DFT results

crystal	space group	system	method	remark	result	experiment
HfTi4Te10	P-3m1, trigonal	-	rev-vdW-DF2	-	volume 27 Å³ per atom	-
BaIr2Tl5	Immm, orthorhombic	at 4.5 GPa	PET-MAD-S 1.6 (machine-learned potential)	-	volume 24 Å³ per atom	-
In3GaBSb5	R3m, rhombohedral	-	GGA-PBEsol	-	volume 30 Å³ per atom	-
phosphorus pentaiodide (PI5)	P4/nmm, tetragonal	at 8 GPa	M06-SX	-	calculated VBM–CBM gap 0.0 eV	-
Ni5PbSi	P4/mmm, tetragonal	-	r2SCAN+rVV10	-	N(E) within ~0.2 eV of E_F 0.238 states/eV per atom	-
C6H4S4	P-1	at 4.5 GPa	PBEsol+D3	-	directional harmonic mean hole mass ⟨1/m_h*⟩⁻¹ 1.664 m_e	-
C14H14N4O6	P-1	-	PET-MAD-S 1.6+D3(BJ) (machine-learned potential)	-	volume 9 Å³ per atom	volume 9.12 Å³/atom (100 K, diffraction)
Ti4Mn3Fe	I4/mmm, tetragonal	I4/mmm order with 50% unlike pairs	GGA-PBEsol	-	N(E) within ~0.4 eV of E_F 1.057 states/eV per atom; ΔE vs. P4/mmm order -0.475 meV atom⁻¹	-
Ba5Pt2Sn	I4/mcm, tetragonal	-	r²SCAN	-	incompressibility 29 GPa	-
Ag3In2	P-3m1	-	r²SCAN	-	N(E) within ~0.2 eV of E_F 0.254 states/eV per atom; E − E(Fddd) -60.56 meV atom⁻¹	-
ruthenium sesquioxide (Ru2O3)	C2/m, monoclinic	on the lattice of V2O3	GGA-PBEsol	-	N(E) within ~0.2 eV of E_F 0.439 states/eV per atom	-
BaSrHfS4	Cmmm, orthorhombic	-	r2SCAN+SOC	doubtful	CBM effective mass 0.27 m_e	-
W2SnS6	P3m1, trigonal	-3% biaxial strain in the (0001) plane, other dimensions held	r2SCAN+D3(BJ)	doubtful: the gap is so narrow that the bands may be crossed or inverted	calculated VBM–CBM gap 0.0 eV	-
Mg3Sn2S2Te3	R3m, rhombohedral	-	PET-OMat-S (machine-learned potential)	-	C44 22.30 GPa; isotropic Poisson ratio (VRH) 0.327; longitudinal sound velocity v_l (polycrystalline) 3.833 km/s; polycrystalline transverse sound velocity 1.942 km/s; elastic Debye temperature θ_D 219.8 K	-
CsCl-type tin monotelluride	-	at 8 GPa	r²SCAN	-	N(E) within ~0.2 eV of E_F 0.570 states/eV per atom; mean Fermi velocity ⟨v_F⟩ 9.854 10⁵ m/s	-
W3Ta2NbAl2	Pm, monoclinic	-	HSE06	-	volume 16 Å³ per atom	-